Calculated properties

We ran r²SCAN+rVV10 on Ba2Eu2Bi2O (I4/mmm) and found that its volume is 32.5 A^3/atom. When GeTe (P63mc) is calculated with r²SCAN+D4, the volume is 29.6 A^3/atom. As measured, GeTe (Fm-3m) has a volume of 26.81 Å³/atom (diffraction).